Au2In3Sb (R3m) | rev-vdW-DF2 | DOS within ~0.2 eV of E_F 0.380 states/eV per atom
CoPd3 (P4/mmm), biaxially strained by +2% in the (001) plane, cell otherwise fixed | r²SCAN | DOS within ~0.2 eV of E_F 0.945 states/eV per atom | Fermi-surface average of v_F 3.671 10⁵ m/s | spin polarization near E_F -64.25 % | largest atomic spin magnetic moment 2.291 μB | mean in-plane stress σ_∥ (positive = tensile) 7.015 GPa; vs experimental value: unstrained CoPd3 (phase not stated): ordered moment = 2 μB (for Co, neutron diffraction)
NiCoSe2 (R-3m) | PBEsol | elastic modulus C12 55.53 GPa | elastic modulus C13 86.79 GPa | elastic modulus C33 340.8 GPa | elastic modulus C44 16.09 GPa | largest atomic spin magnetic moment 0.467 μB | Voigt-Reuss-Hill Poisson ratio ν_VRH 0.372
Fr2Na3Br4Cl (C2/m) | PBEsol | static k value 6.4
TlPS3 (Immm) | PBEsol | average volume per atom 23.6 Å³/atom; vs experimental value: volume = 24.65 Å³/atom (diffraction)
Nb2WB6 (R-3m) | r²SCAN | average volume per atom 9.1 Å³/atom
Pt4Zn6LiAu (I4/mmm) | MACE-MPA-0 (machine-learned potential) | elastic modulus C44 60.74 GPa | Voigt-Reuss-Hill Poisson ratio ν_VRH 0.322 | polycrystalline longitudinal sound velocity 3.789 km s⁻¹ | S-wave velocity of the polycrystalline material 1.941 km s⁻¹ | θ_D from elastic constants 263.6 K
Be2Zn2Se3Te (R3m) | mTASK | theoretical band gap E_g 2.45 eV
SrLa2AlO (P4/mmm) | MACE-MPA-0 (machine-learned potential) | isotropic shear modulus μ (Hill approximation) 36.74 GPa | VRH-averaged elastic modulus E 90.91 GPa | elastic modulus C11 102.0 GPa | elastic modulus C12 43.49 GPa | elastic modulus C13 28.26 GPa | elastic modulus C33 115.0 GPa
gamma-TaNO, ε_[001] = -1.5%, uniaxial | WC | average volume per atom 13.4 Å³/atom; vs experimental value: unstrained TaNO (C2/m): volume = 13.51 Å³/atom (diffraction)
K2LiAgThO4 (Cm) | r²SCAN | theoretical band gap E_g 2.96 eV
BSi2As (I-42d), biaxial ε_∥ = +0.5%, (100) plane | PBEsol | minimum optical phonon frequency ω_min at the Γ point (imaginary modes negative) 144.1 cm-1
WTi3C4 (I4/mmm) | r²SCAN | intrinsic resistivity at 300 K 28.9 micro-ohm cm
Al3NPAs (P3m1), biaxial ε_∥ = +0.5%, (11-20) plane | r²SCAN | total energy per atom referenced to zero strain 0.400 meV per atom | mean in-plane stress σ_∥ (positive = tensile) 0.859 GPa
Sc2ZnSnO6 (R3), ε_[0001] = +1%, uniaxial | PBEsol | total energy per atom referenced to zero strain 0.631 meV per atom | σ_uniaxial (tensile > 0) 1.763 GPa
Rb2CaMgAs2 (P-4m2) | SOGGA | m_e* 0.15 m_0
B2NP (Pmc2_1), biaxial ε_∥ = +1.2%, (001) plane | WC | theoretical min. direct gap 0.921 eV
HfTa2Ge2Si4 (C222) | OFR2 | average volume per atom 15.3 Å³/atom
SnB2TiS6 (R-3), biaxially strained by +1% in the (0001) plane, cell otherwise fixed | PET-OMat-S (machine-learned potential) | total energy per atom referenced to zero strain 1.770 meV per atom | mean in-plane stress σ_∥ (positive = tensile) 1.378 GPa
NaGaIn2Br6 (R-3), on the lattice of NaGaIn2Cl6 | HSE06 | theoretical min. direct gap 3.068 eV
antiperovskite La3CSn | PBEsol | electron-phonon coupling strength λ 0.718 | mean free path l_e of conduction electrons at 300 K 2.368 nm
La2CuAuZn4Ge2 (Amm2) | HSE12s | average volume per atom 20.0 Å³/atom
LiTl2AlCl6 (Fm-3m) | SevenNet-0 (machine-learned potential) | E_f -1.46 eV per atom
HfTiSi (P4/nmm) | MACE-MPA-0 (machine-learned potential) | minimum optical phonon frequency ω_min at the Γ point (imaginary modes negative) 97.78 cm-1
ScIn2N3 (P-3m1) | SOGGA | E_f -0.59 eV per atom
CdSc4P4S (R3m) | PET-OMAD-S (machine-learned potential) | isotropic shear modulus μ (Hill approximation) 6.75 GPa | VRH-averaged elastic modulus E 19.64 GPa | elastic modulus C11 80.47 GPa | elastic modulus C12 65.33 GPa | elastic modulus C13 64.73 GPa | elastic modulus C33 84.91 GPa
Al2RuPd (Fm-3m), on the lattice of Hf2RuPd | r²SCAN | DOS within ~0.2 eV of E_F 0.499 states/eV per atom
Ba2OS (R-3m) | PBEsol | minimum optical phonon frequency ω_min at the Γ point (imaginary modes negative) 64.68 cm-1
Ag3SO4F (P-43m) | PBEsol | average volume per atom 13.5 Å³/atom
Rb2MgGeTe4 (I-42m), biaxial ε_∥ = +1.6%, (100) plane | r²SCAN (remark: doubtful) | mean electronic dielectric constant ε_∞ 5.574 | n_avg (long-wavelength limit, mean over directions) 2.361
Mg2Pt4Zn2B (I4/mmm) | PBEsol | E_f -0.56 eV per atom
PbZn3SSe3 (P3m1) | MN15-L | orientationally averaged effective hole mass (harmonic average) 0.471 m_0